First-principles data

alpha-tin monosulfide by DFT-r2SCAN => electronic part of the relative permittivity (εel) 12.73 [experiment: electronic permittivity = 14 (single crystal, along c, 300 K, oscillator fit to polarised far-infrared reflectivity)]